{"formula": "Ta₆PtAl", "sg": "#200", "xc": "DFT (PBEsol)", "formation enthalpy [eV per atom]": -0.3}
{"formula": "half-Heusler TiPtGe", "sg": "F-43m", "xc": "PET-OMat-S+D3(BJ) (machine-learned potential)", "formation enthalpy [eV per atom]": -0.9}
{"formula": "Sr₂ZrNbO₆", "sg": "#123", "xc": "RPBE", "remark": "doubtful: it includes the strain energy of another functional's geometry", "formation enthalpy [eV per atom]": -2.9}
{"formula": "Hf2Se3Te", "sg": "P21/m", "xc": "DFT (LDA)", "remark": "doubtful: it includes the strain energy of another functional's geometry", "formation enthalpy [eV per atom]": -1.2}
{"formula": "Ga6P3As2Sb", "sg": "P1", "xc": "DFT (r2SCAN)", "formation enthalpy [eV per atom]": -0.4}
{"formula": "MgCu₇S₆Se₂", "sg": "#156", "xc": "PET-MAD-S 1.6 (machine-learned potential)", "formation enthalpy [eV per atom]": -0.4}
{"formula": "HfSn3S8", "sg": "P-4m2", "xc": "DFT (PBEsol)", "formation enthalpy [eV per atom]": -0.5}
{"formula": "NaTiV2O6", "sg": "Cm", "xc": "DFT (r2SCAN)", "remark": "doubtful: it includes the strain energy of another functional's geometry", "formation enthalpy [eV per atom]": -2.7}
{"formula": "Cd₃SSe₂", "sg": "#139", "xc": "DFT (PBEsol)", "formation enthalpy [eV per atom]": -0.5}
{"formula": "AlB5N6", "sg": "Amm2", "xc": "MACE-MPA-0 (machine-learned potential)", "remark": "doubtful: it includes the strain energy of another functional's geometry", "formation enthalpy [eV per atom]": -1.1}
{"formula": "Lu₂CuGa₈", "sg": "#123", "xc": "DFT (PBE)", "formation enthalpy [eV per atom]": -0.4}
{"formula": "Ni₄B₃", "sg": "#15", "xc": "PET-OMat-S (machine-learned potential)", "formation enthalpy [eV per atom]": -0.3, "experimental value": "Ni4B3 (orthorhombic, Pnma): formation enthalpy -179.1 kJ/mol (298 K)"}
{"formula": "Mo₃Si₅C₈", "sg": "#156", "xc": "DFT (LDA)", "formation enthalpy [eV per atom]": 0.2}
{"formula": "Hf2Au", "sg": "I4/mmm", "xc": "DFT (PBEsol)", "formation enthalpy [eV per atom]": -0.5}
{"formula": "CoPt", "sg": "#221", "xc": "LAK", "remark": "doubtful: it includes the strain energy of another functional's geometry", "formation enthalpy [eV per atom]": -0.1, "experimental value": "CoPt (P4/mmm): formation enthalpy -26.8 kJ/mol (ordered)"}
{"formula": "AlB₇N₈", "sg": "#44", "xc": "DFT (LDA)", "remark": "doubtful: it includes the strain energy of another functional's geometry", "formation enthalpy [eV per atom]": -1.3}
{"formula": "Ca₂ZnN₂", "sg": "#139", "xc": "PET-OMAD-S (machine-learned potential)", "formation enthalpy [eV per atom]": -0.8, "experimental value": "formation enthalpy -379 kJ/mol (298 K, calorimetry)"}
{"formula": "BeFeCo₂", "sg": "#123", "xc": "PET-OMat-S (machine-learned potential)", "formation enthalpy [eV per atom]": -0.1}
{"formula": "Au₅HBr₄", "sg": "#139", "xc": "DFT (LDA)", "formation enthalpy [eV per atom]": -0.1}
{"formula": "HfTiV2O8", "sg": "Pm", "xc": "DFT (r2SCAN)", "remark": "doubtful: it includes the strain energy of another functional's geometry", "formation enthalpy [eV per atom]": -3.0}
{"formula": "Mg₂LiGe", "sg": "#216", "xc": "DFT (PBEsol)", "formation enthalpy [eV per atom]": -0.1}
{"formula": "SnZrBi₂Br₂", "case": "isolated sheet", "xc": "MS2", "remark": "doubtful: it includes the strain energy of another functional's geometry", "formation enthalpy [eV per atom]": -0.4}
{"formula": "ScInGa₂O₆", "sg": "#146", "xc": "DFT (PBEsol)", "formation enthalpy [eV per atom]": -2.3}
{"formula": "delta-GaSe", "xc": "r2SCAN+rVV10", "formation enthalpy [eV per atom]": -0.7, "experimental value": "GaSe (P-6m2): formation enthalpy -0.824 eV/atom (298 K)"}
{"formula": "Co₂PAsSe₆", "sg": "#8", "xc": "rev-vdW-DF2", "formation enthalpy [eV per atom]": -0.2}
{"formula": "ZrGeSiN₄", "sg": "#24", "xc": "DFT (PBEsol)", "formation enthalpy [eV per atom]": -0.9}
{"formula": "W2V3C5", "sg": "I-4m2", "xc": "DFT (PBEsol)", "formation enthalpy [eV per atom]": 0.3}
{"formula": "Co₂CrO₅", "sg": "#63", "xc": "PBE+U", "formation enthalpy [eV per atom]": -1.5}
{"formula": "NbW₂Mo₃C₆", "sg": "#156", "xc": "DFT (PBE)", "formation enthalpy [eV per atom]": -0.2}
{"formula": "MnCoPt₂", "sg": "#47", "xc": "DFT (LDA)", "remark": "doubtful: it includes the strain energy of another functional's geometry", "formation enthalpy [eV per atom]": -0.1}
{"formula": "Hf₂ZrO₆", "sg": "#139", "xc": "LAK", "remark": "doubtful: it includes the strain energy of another functional's geometry", "formation enthalpy [eV per atom]": -3.8}
{"formula": "WMoS₄", "sg": "#164", "xc": "r2SCAN+D3(BJ)", "formation enthalpy [eV per atom]": -1.0}